DFT results

r2SCAN gives BaCu<sub>2</sub>Se<sub>2</sub> in #139 an elastic stiffness c33 of 99.69 GPa, an elastic stiffness c44 of 13.27 GPa, a Poisson's ratio ν<sub>H</sub> in the Hill approximation of 0.346, a v<sub>L</sub> (polycrystal) of 3.725 km/s, a polycrystalline transverse sound velocity of 1.806 km/s and a θ<sub>D</sub>^el of 216.5 K.
MACE-MPA-0 (machine-learned potential) gives InGa<sub>5</sub>P<sub>5</sub>Sb in #156 (remark: without LO-TO splitting) a top zone-centre optical mode of 356 cm^-1.
PBE gives Sr<sub>2</sub>Ni<sub>4</sub>Cu<sub>2</sub>P<sub>5</sub> in #139 an enthalpy of formation of -0.6 eV per atom.
HSE06@PBE predicts that Se in #152 (under biaxial strain of +2.4% in the (0001) plane, other dimensions fixed) has a computed E<sub>gap</sub> of 1.2 eV. As measured, unstrained Se (hexagonal selenium, P3121) has a band gap of 1.8 eV (quoted experimental value).
PBE gives Ni<sub>2</sub>CuAl in #156 (at the lattice parameters of Ni<sub>2</sub>CuSn) an average nearest-neighbor distance of 2.554 Å.
PBE gives ordered Rb<sub>0.75</sub>Cs<sub>0.25</sub>Cl<sub>0.75</sub>I<sub>0.25</sub> in #221 (-2% uniaxial strain parallel to [110]) a density ρ of 2.985 g/cm³, an average nearest-neighbor distance of 3.506 Å, a shortest Cl nearest-neighbour distance of 3.506 Å, a maximum distance from Cl to its first-shell neighbors of 3.524 Å and a mean ε<sub>trans</sub> of 0.637 %.
PBEsol gives GeGa<sub>2</sub>Te<sub>4</sub> in #119 a volume per atom of 27 Å3/atom.
HSE06@PBE predicts that GeSi3O8 in C2 has a computed direct gap E<sub>g</sub>,dir of 6.550 eV.
LDA (VWN) predicts that HfVS<sub>4</sub> in #11 has a total magnetic moment per atom of 0.2 μ_B/atom.
PBEsol predicts that Pd3Cu in Cmmm (-1.6% biaxial strain in the (001) plane) has a volume per atom of 14 Å3/atom.
MS2 gives LaYTi<sub>2</sub>O<sub>6</sub> in #123 (at the lattice parameters of LaYSc<sub>2</sub>O<sub>6</sub>) a computed E<sub>gap</sub> of 0.0 eV.
PBE+D3(BJ) gives SnZrGe2Se8 in Pmm2 a D(E) averaged from about 0.4 eV below to about 0.4 eV above E<sub>F</sub> of 0.458 states/eV per atom.
r2SCAN gives ordered CdS<sub>0.25</sub>Se<sub>0.25</sub>Te<sub>0.5</sub> in #156 (-1% uniaxial strain parallel to [0001]) a computed direct gap E<sub>g</sub>,dir of 0.652 eV.
PET-OMat-S (machine-learned potential) predicts that hcp Ru in P63/mmc (-2.4% biaxial strain in the (10-10) plane, other dimensions held) has a lowest optical-branch frequency at the BZ center (negative for an imaginary mode) of 209.5 cm^-1.
B3LYP predicts that ZrPdS<sub>4</sub> in #10 ((100)-plane biaxial strain: -1.2%) has a computed E<sub>gap</sub> of 1.1 eV.
PBE predicts that KLuAg8Sb4 in C2/m (at 1.5 GPa) has an a-axis lattice constant of 16.61 Å, a length of lattice vector b of 4.576 Å, a unit-cell parameter c of 8.496 Å, a density ρ of 8.348 g/cm³, an average nearest-neighbor distance of 2.878 Å and a shortest K nearest-neighbour distance of 3.282 Å.
PBEsol predicts that a nanosheet of ordered Sn<sub>0.5</sub>Ge<sub>0.5</sub>Se (+4% equibiaxial in-plane strain) (remark: without LO-TO splitting) has a top zone-centre optical mode of 232 cm^-1.
BLYP gives ordered SnS<sub>1.75</sub>Se<sub>0.25</sub> in #160 an enthalpy of formation of -0.4 eV per atom.
PBE gives PtNi<sub>3</sub>Ge<sub>2</sub>Si<sub>2</sub> in #38 an a-axis lattice constant of 3.359 Å, a length of lattice vector b of 6.525 Å, a unit-cell parameter c of 9.762 Å, a density ρ of 8.889 g/cm³ and an average nearest-neighbor distance of 2.418 Å.
PBE gives ordered In<sub>0.5</sub>Al<sub>0.5</sub>N in #31 ((001)-plane biaxial strain: -1.5%) a volume per atom of 13 Å3/atom.
SevenNet-l3i5 (machine-learned potential) gives NaTa<sub>3</sub>O<sub>8</sub> in #59 an enthalpy of formation of -2.7 eV per atom.
PBEsol predicts that ordered Mg<sub>2</sub>Zr<sub>0.5</sub>Hf<sub>0.5</sub>O<sub>4</sub> in #12 (remark: doubtful) has a m<sub>h</sub>* (harmonic average over directions) of 1.792 m0.
PBEsol+U predicts that La<sub>2</sub>FeAlO<sub>6</sub> in #225 (P = 2.5 GPa) has a computed E<sub>gap</sub> of 2.1 eV.
WC gives SnSi5C3Ge3 in P3m1 a D(E) averaged from about 0.4 eV below to about 0.4 eV above E<sub>F</sub> of 0.131 states/eV per atom.
LDA gives Fe<sub>3</sub>CoB<sub>2</sub> in #42 ((010)-plane biaxial strain: +0.8%) an a-axis lattice constant of 4.121 Å, a length of lattice vector b of 6.881 Å, a unit-cell parameter c of 7.057 Å, a density ρ of 8.234 g/cm³, an average nearest-neighbor distance of 2.093 Å and a shortest B nearest-neighbour distance of 2.061 Å.
PBE predicts that WMnB<sub>8</sub> in #10 has a total magnetic moment per atom of 0.1 μ_B/atom.
HSE06 gives ordered Sc<sub>0.5</sub>Al<sub>0.25</sub>Ga<sub>0.25</sub>N in #123 a computed direct gap E<sub>g</sub>,dir of 1.842 eV.
PET-OMat-S (machine-learned potential) predicts that Si<sub>6</sub>GeSn<sub>5</sub> in #8 (strained +2.25% in shear between [010] and [001]) has an energy difference ΔE with respect to the unstrained lattice of 1.042 meV atom⁻¹ and a τ<sub>shear</sub> of 0.522 GPa.
r2SCAN+rVV10 predicts that Ca<sub>2</sub>ScVO<sub>6</sub> in #87 ((001)-plane biaxial strain: -2%) has an energy difference ΔE with respect to the unstrained lattice of 9.067 meV atom⁻¹ and a mean in-plane normal stress in the tension-positive convention of -6.637 GPa.
GLLB-SC predicts that RuGa3 in P42/mnm has a m<sub>h</sub>* (harmonic average over directions) of 0.275 m0.
PBEsol predicts that ordered Cd<sub>0.5</sub>Zn<sub>0.5</sub>S in #156 ((0001)-plane biaxial strain: -0.5%) has a lowest optical-branch frequency at the BZ center (negative for an imaginary mode) of 35.56 cm^-1.
HSEsol gives Ba<sub>2</sub>TiSnO<sub>6</sub> in #99 ((001)-plane biaxial strain: -0.5%) a computed E<sub>gap</sub> of 3.7 eV.